fluorite-type CuAl2 (Fm-3m) by PBEsol => volume per atom 16 Å^3/atom [experiment: CuAl2 (I4/mcm): volume = 14.96 Å³/atom (diffraction)]